First-principles data

crystal & functional & lattice constant a [Å] & measured \\
\hline
gamma-Si3N4 & AM05 & 7.742 & a = 7.738 Å (cubic spinel (gamma), powder, quoted from earlier experiment) \\
bixbyite-type Tm2S3 & HSE06+D3 & 12.339 & a = 12.489 Å (diffraction) \\